Calculated properties

AgIrS2 (R-3m) by DFT-HSE06 → density 8.594 g/cm³, mean distance to the nearest neighbour 2.503 Å, lattice constant a 3.540 Å, lattice constant c 19.45 Å, mean distance from the Ag site to its 6 nearest neighbours 2.878 Å
cubic NiRhScY (F-43m, No. 216) by DFT-r2SCAN → density 6.849 g/cm³, mean distance to the nearest neighbour 2.855 Å, lattice constant a 6.593 Å, mean distance from the Rh site to its 8 nearest neighbours 2.855 Å
K3ClI2 (P-3m1) by DFT-HSE06 → density 2.764 g/cm³, mean distance to the nearest neighbour 3.403 Å, lattice constant a 4.851 Å, lattice constant c 11.99 Å, mean distance from the K site to its 6 nearest neighbours 3.444 Å
rhombohedral copper (R-3m, No. 166) by DFT-r2SCAN → density 9.192 g/cm³, mean distance to the nearest neighbour 2.527 Å, lattice constant a 2.535 Å, lattice constant c 18.57 Å, shortest distance from Cu to another atom 2.527 Å [experiment: Cu (Fm-3m): density 8900 kg/m³ (300 K)]
LaZnSi3 (I-4m2) by DFT-PBEsol → density 5.204 g/cm³, mean distance to the nearest neighbour 2.607 Å, lattice constant a 4.505 Å, lattice constant c 9.073 Å, mean distance from the Si site to its first shell of neighbours 2.478 Å
rhombohedral Ga3YN4 (R3m, No. 160) by DFT-r2SCAN → density 5.683 g/cm³, mean distance to the nearest neighbour 1.979 Å, lattice constant a 3.299 Å, lattice constant c 32.94 Å, mean distance from the Y site to its 4 nearest neighbours 2.185 Å
monoclinic LaAcCs2TeS3 (Pm, No. 6) by DFT-r2SCAN → density 4.823 g/cm³, mean distance to the nearest neighbour 3.137 Å, lattice constant a 7.806 Å, lattice constant b 4.516 Å, lattice constant c 8.776 Å, β of the conventional cell 107.8 °
tetragonal AuK5O2S (P4/mmm, No. 123) by DFT-HSE06 → density 3.031 g/cm³, mean distance to the nearest neighbour 2.505 Å, lattice constant a 5.245 Å, lattice constant c 9.091 Å, mean distance from the S site to its 12 nearest neighbours 3.522 Å
Ba2O8IBr3 (C2) by DFT-r2SCAN → density 4.569 g/cm³, mean distance to the nearest neighbour 1.906 Å, lattice constant a 6.450 Å, lattice constant b 13.82 Å, lattice constant c 6.271 Å, β of the conventional cell 90.53 °
monoclinic Zn4HgCdSe2Te4 (C2, No. 5) by DFT-HSE06 → density 5.933 g/cm³, mean distance to the nearest neighbour 2.616 Å, lattice constant a 6.135 Å, lattice constant b 18.49 Å, lattice constant c 6.135 Å, β of the conventional cell 90.37 °
KAuI2 (C2/m) by DFT-r2SCAN → density 4.737 g/cm³, mean distance to the nearest neighbour 2.819 Å, lattice constant a 8.218 Å, lattice constant b 6.032 Å, lattice constant c 7.351 Å, β of the conventional cell 109.5 °
hexagonal CdCaOTe (P63mc, No. 186) by DFT-r2SCAN → density 5.170 g/cm³, mean distance to the nearest neighbour 2.367 Å, lattice constant a 4.112 Å, lattice constant c 12.99 Å, mean distance from the Te site to its 3 nearest neighbours 2.779 Å
monoclinic Sr2Si2AsP3 (C2, No. 5) by DFT-r2SCAN → density 3.509 g/cm³, mean distance to the nearest neighbour 2.458 Å, lattice constant a 10.41 Å, lattice constant b 6.887 Å, lattice constant c 6.930 Å, β of the conventional cell 130.5 °
trigonal GaTaMnC (P-3m1, No. 164) by DFT-r2SCAN → density 10.26 g/cm³, mean distance to the nearest neighbour 2.232 Å, lattice constant a 3.027 Å, lattice constant c 12.96 Å, mean distance from the Mn site to its 3 nearest neighbours 2.011 Å
monoclinic Mo5Ta (C2/m, No. 12) by DFT-r2SCAN → density 11.44 g/cm³, mean distance to the nearest neighbour 2.734 Å, lattice constant a 9.521 Å, lattice constant b 4.489 Å, lattice constant c 5.490 Å, β of the conventional cell 125.2 °
cubic WNb (Fd-3m, No. 227) by DFT-r2SCAN → density 13.70 g/cm³, mean distance to the nearest neighbour 2.793 Å, lattice constant a 6.450 Å, mean distance from the Nb site to its 8 nearest neighbours 2.793 Å
tetragonal Zn3NbMg2 (P4/mmm, No. 123) by DFT-r2SCAN → density 5.650 g/cm³, mean distance to the nearest neighbour 2.815 Å, lattice constant a 2.958 Å, lattice constant c 11.35 Å, mean distance from the Zn site to its 12 nearest neighbours 2.865 Å
orthorhombic WNbSi (Pnma, No. 62) by DFT-r2SCAN → density 10.87 g/cm³, mean distance to the nearest neighbour 2.528 Å, lattice constant a 6.780 Å, lattice constant b 3.408 Å, lattice constant c 8.064 Å, mean distance from the Nb site to its 9 nearest neighbours 2.825 Å
RbTaO3 (Pm-3m) by DFT-r2SCAN → density 7.962 g/cm³, mean distance to the nearest neighbour 2.183 Å, lattice constant a 4.033 Å, mean distance from the Rb site to its 12 nearest neighbours 2.851 Å [experiment: a = 4.041 Å (300 K, synchrotron powder XRD)]
monoclinic WMoZn2S8 (P2, No. 3) by r²SCAN+rVV10 → density 4.512 g/cm³, mean distance to the nearest neighbour 2.274 Å, lattice constant a 5.574 Å, lattice constant b 7.720 Å, lattice constant c 5.735 Å, β of the conventional cell 95.84 °
monoclinic BiLi2SbSe4 (P2/m, No. 10) by DFT-r2SCAN → density 5.768 g/cm³, mean distance to the nearest neighbour 2.844 Å, lattice constant a 6.998 Å, lattice constant b 4.082 Å, lattice constant c 7.068 Å, β of the conventional cell 109.6 °
rhombohedral tetraindium triselenide (R-3m, No. 166) by DFT-r2SCAN → density 6.287 g/cm³, mean distance to the nearest neighbour 2.886 Å, lattice constant a 4.117 Å, lattice constant c 37.58 Å, mean distance from the Se site to its 6 nearest neighbours 2.947 Å
trigonal Pt9TiHf2 (P-3m1, No. 164) by DFT-r2SCAN → density 18.97 g/cm³, mean distance to the nearest neighbour 2.793 Å, lattice constant a 5.630 Å, lattice constant c 6.888 Å, mean distance from Ti to its 12 nearest neighbours 2.800 Å, mean distance from Hf to its 12 nearest neighbours 2.821 Å
trigonal Pb6SnSi (P3m1, No. 156) by DFT-r2SCAN → density 7.596 g/cm³, mean distance to the nearest neighbour 2.857 Å, lattice constant a 4.721 Å, lattice constant c 15.74 Å, mean distance from the Pb site to its 4 nearest neighbours 2.947 Å